Simulation summary

Task: estimate the r2SCAN result for silicon-site copper (next to 3 Ni and 6 Pd) in PdNiSi (No. 157) (1 out of 9).
Answer: DOS near EF (about ±0.4 eV) 0.365 states/eV per atom

Task: estimate the r2SCAN result for carbon-site sulfur in Zr₂AlC MAX phase (1 out of 8).
Answer: substitution energy -0.82 eV

Task: estimate the PBEsol result for the (101̄1) surface plane of AgAl₄ (No. 166) (5.0 Å thick film).
Answer: calculated band gap Eg 0.00 eV

Q: What does r2SCAN give for the (001) surface of MgTa2O6 (P42/mnm) (18.4 Å film)?
A: The conduction band minimum below the vacuum level is 4.62 eV.

Q: What does PBEsol give for Ta₂VN₃ (No. 189)?
A: The lowest q = 0 optical phonon frequency ν_opt (minus sign if imaginary) is 194.6 cm^-1.

Q: What does AM05 give for a neutral Al vacancy (site 2 of 3) in MoAl5 (P6322) (48-atom cell, Mo-rich) (remark: doubtful: it includes the strain energy of another functional's geometry)?
A: The ΔEf is 1.95 eV.

Q: What does PBEsol give for Mg₂SnSiN₄ (No. 7)?
A: The average distance from Si to its 4 nearest neighbors is 1.762 Å.

Q: What does PBEsol give for the (101̄0) surface plane of NiAs-type magnesium telluride (14.5 Å thick film)?
A: The calculated minimum vertical band gap is 1.549 eV.
Measurements on bulk MgTe (F-43m) find a band gap of 3.67 eV (2 K).